## Cs$_2$RuBr$_5$Cl (I4mm)
HSE12s results
largest spin moment on one atom: 1.788 μB

## rhombohedral La$_2$MnNiO$_6$
DFT-PBEsol results
largest spin moment on one atom: 2.646 μB
measured: La2MnNiO6 (double perovskite): ordered moment = 3 μB (ceramic, for Mn, neutron diffraction)

## NaLa$_2$RuO$_6$ (C2/m)
LAK results
remark: not the ground state
largest spin moment on one atom: 2.194 μB
measured: NaLa2RuO6 (monoclinic double perovskite, P21/c): ordered moment = 1.87 μB (for Ru, 4 K, neutron powder diffraction)

## Eu$_2$FeH$_6$ (Fm$\bar{3}$m)
DFT-PBEsol results
largest spin moment on one atom: 6.553 μB